Calculated properties

In the lab, ZnWO4 (P2/c) shows a volume of 11.07 Å³/atom (293 K, diffraction).
Q: What does WC give for ZnWO4 [P2/c]?
A: The V/N is 11.0 Å³/atom.